DFT results

Calculations on BrMoTe4 (#2) with r²SCAN+D3(BJ) yield a calculated minimum direct band gap of 1.020 eV.
Calculations on the (010) CaCd4Sb4Sr surface (#12) (7.0 Å film) with r2SCAN yield a calculated minimum direct band gap of 0.731 eV.
With LDA, we obtain for Rh2O3 (rhodium(III) oxide) (#167) a calculated minimum direct band gap of 0.828 eV. In the lab, Rh2O3 (III, Pbca) shows a band gap of 1.2 eV.
Calculations on ordered Ga0.5Sc0.5N (#160) with HSE06 yield a calculated minimum direct band gap of 3.473 eV.
With PBE, we obtain for tetragonal WO3 (P4/ncc) a calculated minimum direct band gap of 1.144 eV. Measurements on WO3 (P21/c) find a smallest direct gap of 3.5 eV (direct optical gap, photoelectrochemical).
Calculations on the (100) As2Ga3P surface (#119) (8.0 Å film) with PBE yield a calculated minimum direct band gap of 1.287 eV.
With HSE06@PBE, we obtain for the (11-20) MgSSeZn surface (#156) (8.0 Å film) a calculated minimum direct band gap of 3.629 eV.
With HSE06, we obtain for the (101) bct carbon surface (#139) (8.6 Å film, hydrogen-capped) a calculated minimum direct band gap of 3.842 eV. Measurements on bulk C (diamond, Fd-3m) find a smallest direct gap of 7.3 eV (298 K).
Calculations on a 2D form of B4N3P (#166) (3 layers) with HSE06@PBE yield a calculated minimum direct band gap of 4.181 eV.
Calculations on the (11-20) surface of In2GaAlN4 (P3m1) (8.4 Å film) with PBE yield a calculated minimum direct band gap of 0.787 eV.
With rSCAN, we obtain for zincblende Si0.5Ge0.5 a calculated minimum direct band gap of 2.156 eV.
With PBE+D3(BJ), we obtain for ordered GaSe0.5S0.5 (#160) a calculated minimum direct band gap of 1.111 eV.
With PBE0@PBE, we obtain for the (10-10) surface of Sr2MgH6 (P-3m1) (9.4 Å film) a calculated minimum direct band gap of 3.074 eV.
With HSE06@PBE, we obtain for the (010) Cd3SeTe2 surface (#44) (6.7 Å film) a calculated minimum direct band gap of 2.186 eV.
With HSE06, we obtain for the (100) face of ThOSe (thorium oxyselenide) (#129) (6.0 Å film) a calculated minimum direct band gap of 2.851 eV. Experimentally, bulk ThOSe (P4/nmm) has a band gap of 1.65 eV (single crystal, single-crystal optical absorption).
With PBEsol, we obtain for the (010) fergusonite lanthanum niobate surface (#15) (17.1 Å film) a calculated minimum direct band gap of 3.526 eV. Measurements on bulk LaNbO4 (monoclinic fergusonite, C2/c) find a band gap of 4.35 eV (powder, UV-vis diffuse reflectance).
Calculations on the (010) Pb3S2Se surface (#71) (9.0 Å film) with PBEsol yield a calculated minimum direct band gap of 0.787 eV.
Calculations on the (110) zincblende aluminum arsenide surface (#216) (4.0 Å film) with GLLB-SC yield a calculated minimum direct band gap of 3.717 eV. In experiments on bulk AlAs (F-43m), the smallest direct gap is 3.13 eV (Gamma-Gamma).
With HSE06@PBE, we obtain for a 2D form of HfO2 (hafnium oxide) (#164) (3 layers) a calculated minimum direct band gap of 6.685 eV. Experiment gives bulk HfO2 (monoclinic, P21/c) a smallest direct gap of 5.61 eV (powder, 300 K, diffuse reflectance).
Calculations on the (110) zincblende indium phosphide surface (#216) (12.5 Å film) with PBE yield a calculated minimum direct band gap of 1.147 eV. When bulk InP (sphalerite, F-43m) is measured, the band gap is 1.35 eV (at Γ).
With SCAN, we obtain for Al2GeO7Si (#8) a calculated minimum direct band gap of 4.472 eV.
With PBE, we obtain for the (001) α-cristobalite silica surface (#92) (5.3 Å film) a calculated minimum direct band gap of 3.357 eV. When bulk SiO2 (P42/mnm) is measured, the optical gap is 8.75 eV (single crystal, 290 K, optical absorption threshold).
Calculations on a thin (10-10)-oriented layer of Al6C3S2Se (about 10 Å thick ({11-20} on the underlying hexagonal axes), with In for the outermost Al) with PBEsol yield a calculated minimum direct band gap of 0.940 eV.
Calculations on the (010) AuLi3S2 surface (#72) (5.6 Å film) with HSE06@PBE yield a calculated minimum direct band gap of 3.106 eV.
With HSE06@PBE, we obtain for the (11-20) ordered ZnSe0.5Te0.5 surface (#156) (8.3 Å film) a calculated minimum direct band gap of 2.791 eV. In the lab, bulk ZnSe0.5Te0.5 (alloy, F-43m) shows a band gap of 2.3 eV.
Calculations on the (010) ordered Ge0.5Si0.5O2 surface (#14) (8.7 Å film) with r2SCAN yield a calculated minimum direct band gap of 3.588 eV.
Calculations on In2GaN3 (P3m1) with HSE06 yield a calculated minimum direct band gap of 0.985 eV.
With HSE06, we obtain for CuS2Sc (#156) a calculated minimum direct band gap of 2.705 eV. In experiments on CuS2Sc (P3m1), the smallest direct gap is 2.3 eV (optical absorption).
Calculations on the (110) BO4Sb surface (#141) (4.4 Å film) with HSE06@PBE yield a calculated minimum direct band gap of 3.243 eV.
Calculations on a 2D form of PtS2 (platinum disulfide) (#164) (1 layer) with HSEsol yield a calculated minimum direct band gap of 2.798 eV.
Calculations on the (100) ordered Cd0.5Hg0.5S surface (#29) (7.2 Å film) with HSE06@PBE yield a calculated minimum direct band gap of 2.159 eV.
Calculations on the (100) ordered AlP0.4As0.6 surface (#119) (4.0 Å film) with HSE06 yield a calculated minimum direct band gap of 3.014 eV.